Calculated properties

We ran HSE06+D3 on InCl3 (space group C2/m) and found that its Cl–neighbour distance averaged over the 2 closest atoms is 2.529 Å.
We ran r²SCAN+D3(BJ) on InAl2P3 (space group Pmn21) (remark: doubtful: it includes the strain energy of another functional's geometry) and found that its formation enthalpy is -0.6 eV/atom.
When rhombohedral SnCd<sub>4</sub>Se<sub>4</sub>Te (space group R3m, rhombohedral) (lattice parameters set to SnGe<sub>4</sub>Se<sub>4</sub>Te values) is calculated with r²SCAN+rVV10 (remark: without LO-TO splitting), the highest optical phonon frequency at Γ is 165 cm-1.
We ran DFT-r2SCAN on monoclinic Rb<sub>2</sub>PdHg<sub>2</sub>Cl<sub>8</sub> (space group C2/m, monoclinic) (shear strain of +1.5% between the [010] and [001] directions) and found that its lowest zone-center optical phonon frequency (negative if imaginary) is 20.19 cm-1, its average high-frequency dielectric constant is 3.193 and its directionally averaged long-wavelength refractive index is 1.787.
We ran DFT-r2SCAN on rhombohedral Sr<sub>2</sub>SbI (space group R-3m, rhombohedral) and found that its electron effective mass is 0.40 m_e.
We ran DFT-PBEsol on tetragonal YRh<sub>3</sub>P (space group I4mm, tetragonal) and found that its resistivity ρ at 300 K is 26 micro-ohm cm.
When 4Hb-TaS2 (space group P63/mmc) is calculated with r²SCAN+D3(BJ), the mean atomic volume is 19 Å³/atom. Experiment gives TaS2 (Fmm2) a volume of 35.06 Å³/atom (diffraction).
When orthorhombic TaCu (space group Cmcm, orthorhombic) is calculated with DFT (LDA), the mean atomic volume is 14 Å³/atom.
We ran HSE12 on Hf2N2Se (space group Immm) and found that its calculated E<sub>g</sub> is 3.2 eV.
We ran optB86b-vdW on trigonal Mg<sub>2</sub>V<sub>4</sub>CN (space group P-3m1, trigonal) and found that its formation enthalpy is -0.5 eV/atom.
We ran DFT-r2SCAN on monoclinic K<sub>2</sub>YBiS<sub>4</sub> (space group P2/m, monoclinic) and found that its S–neighbour distance averaged over the 6 closest atoms is 3.001 Å.
When SrSnSO6 (space group P312) is calculated with DFT-r2SCAN, the electron effective mass is 0.44 m_e.
When monoclinic Sr<sub>2</sub>Pb<sub>3</sub>GeSb<sub>3</sub>As (space group Cm, monoclinic) is calculated with MACE-MPA-0 (machine-learned potential), the formation enthalpy is -0.4 eV/atom.
We ran DFT-PBEsol on orthorhombic Na<sub>4</sub>CuNCl<sub>2</sub> (space group Immm, orthorhombic) and found that its mean atomic volume is 22 Å³/atom.
When tetragonal TaIrGa<sub>5</sub> (space group P4/mmm, tetragonal) is calculated with r²SCAN+SOC, the calculated E<sub>g</sub> is 0.0 eV.
We ran DFT-PBEsol on trigonal B<sub>5</sub>AlP<sub>4</sub>As<sub>2</sub> (space group P3m1, trigonal) and found that its N(E) within ~0.4 eV of E<sub>F</sub> is 0.099 states/eV per atom.
When orthorhombic Sr<sub>4</sub>Au<sub>4</sub>As<sub>3</sub>P (space group Imm2, orthorhombic) (-1.5% (001) biaxial strain, out-of-plane dimension fixed) is calculated with MACE-MPA-0 (machine-learned potential), the lowest zone-center optical phonon frequency (negative if imaginary) is 18.59 cm-1.
We ran DFT-r2SCAN on Y2MgAl (space group P4/mmm) (on the lattice of Y2ZnAl) and found that its resistivity ρ at 300 K is 40 micro-ohm cm.
When 15R-ZnS (space group R3m) (-0.8% biaxial strain in the (0001) plane) is calculated with DFT-r2SCAN, the total energy per atom referenced to zero strain is 1.275 meV atom⁻¹ and the mean in-plane normal stress in the tension-positive convention is -1.316 GPa.
When monoclinic InAl<sub>2</sub>NAs<sub>2</sub> (space group Cm, monoclinic) (under 12 GPa) is calculated with DFT (LDA), the calculated E<sub>g</sub> is 0.0 eV.
When BaEu4Y (space group P4/mmm) is calculated with PET-OMat-S (machine-learned potential), the mean atomic volume is 44 Å³/atom.
When trigonal Sr<sub>2</sub>LaFeRu<sub>2</sub>O<sub>9</sub> (space group P-3m1, trigonal) is calculated with DFT-r2SCAN (remark: doubtful: the cell and its end members may not have kept one structure), the ΔH<sub>mix</sub> relative to Sr<sub>2</sub>LaFe<sub>3</sub>O<sub>9</sub> (P-3m1) and Sr<sub>2</sub>LaRu<sub>3</sub>O<sub>9</sub> (P-3m1) is -54.56 meV atom⁻¹.
We ran DFT-r2SCAN on CrN (space group P-6m2) and found that its density is 6.856 g/cm³, its average nearest-neighbour interatomic distance is 2.013 Å, its a-axis lattice constant is 2.670 Å, its c is 2.589 Å and its average nearest-neighbor distance at the 6-coordinate Cr site is 2.013 Å. Experimentally, CrN (cubic, Fm-3m) has a density of 6.14 g/cm³ (theoretical).
We ran DFT-r2SCAN on trigonal VTa<sub>2</sub> (space group P-3m1, trigonal) (lattice parameters set to VMo<sub>2</sub> values) and found that its average nearest-neighbour interatomic distance is 2.655 Å and its average nearest-neighbor distance at the 8-coordinate Ta site is 2.685 Å.